Computed values

When VN (Fm-3m) is measured, the volume is 8.79 Å³/atom (diffraction).
Q: What does DFT (r2SCAN) give for WC-type VN [P$\bar{6}$m2]?
A: The volume is 8.6 Å³/atom.

Q: What does MACE-MPA-0 (machine-learned potential) give for InGaP2 [P3m1]?
A: The volume is 23.8 Å³/atom.

In experiments on YF3 (Pnma), the volume is 11.96 Å³/atom (diffraction).
Task: estimate the DFT (LDA) result for cubic YF$_3$ [Pm$\bar{3}$m].
Answer: volume 19.7 Å³/atom

Task: estimate the SevenNet-0 (machine-learned potential) result for orthorhombic CsGeI$_2$Br [Pmmm] (-0.8% biaxial strain in the (001) plane).
Answer: volume 40.1 Å³/atom

When Fe2As (P4/nmm) is measured, the volume is 13.10 Å³/atom (diffraction).
Task: estimate the PET-OMat-S (machine-learned potential) result for tetragonal Fe$_2$As [P4/nmm].
Answer: volume 13.4 Å³/atom

Task: estimate the PBE+D3(BJ) result for In2SeS [Pm] (+2.4% biaxial strain in the (001) plane).
Answer: volume 28.5 Å³/atom

Task: estimate the DFT (PBE) result for CuAu-I ordered InGaAs2 [P-4m2].
Answer: volume 26.6 Å³/atom

Q: What does DFT (r2SCAN) give for monoclinic NiPdSi$_2$ [P2$_1$] (+1.5% biaxial strain in the (100) plane)?
A: The volume is 12.9 Å³/atom.